r²SCAN gives Be3MgO4 (P-43m, cubic) a volume per atom of 8 Å³/atom.
r²SCAN gives GdNb3Mo2H4 (P4/mmm) a volume per atom of 12 Å³/atom.
r²SCAN+rVV10 predicts that NaKAs2Te2O12 (P2, monoclinic) has a volume per atom of 13 Å³/atom.
r²SCAN+U gives Sr2CrWO6 (I4/m) a volume per atom of 12 Å³/atom.
GGA-PBE gives Al5Ni7Ti3 (R3m, rhombohedral) a volume per atom of 13 Å³/atom.
r²SCAN+rVV10 gives RuSi4P4 (P1, triclinic) a volume per atom of 17 Å³/atom.
GGA-PBE gives BiOF (P4mm, tetragonal) a volume per atom of 16 Å³/atom. When BiOF (P4/nmm) is measured, the volume is 14.57 Å³/atom (diffraction).
r²SCAN+U predicts that TiCoLa2O6 (C2/m, monoclinic) has a volume per atom of 12 Å³/atom.
r²SCAN+rVV10 predicts that LiCs2SbF6 (P4/nmm, tetragonal) has a volume per atom of 18 Å³/atom.
r²SCAN gives AlGaPt (F-43m, cubic) a volume per atom of 17 Å³/atom.
r²SCAN gives Al2NbTi3 (I4/mmm, tetragonal) a volume per atom of 17 Å³/atom.
r²SCAN gives FeW2B2 (Immm, orthorhombic) a volume per atom of 10 Å³/atom.
HSE06 gives cubic perovskite CsCaF3 (Pm-3m) a volume per atom of 19 Å³/atom.
r²SCAN gives Be4CoNb (Cmmm, orthorhombic) a volume per atom of 10 Å³/atom.
r²SCAN predicts that TiLaAsO (P4/nmm, tetragonal) has a volume per atom of 20 Å³/atom.
r²SCAN+D4 gives Hg3SO4 (P-1, triclinic) a volume per atom of 18 Å³/atom.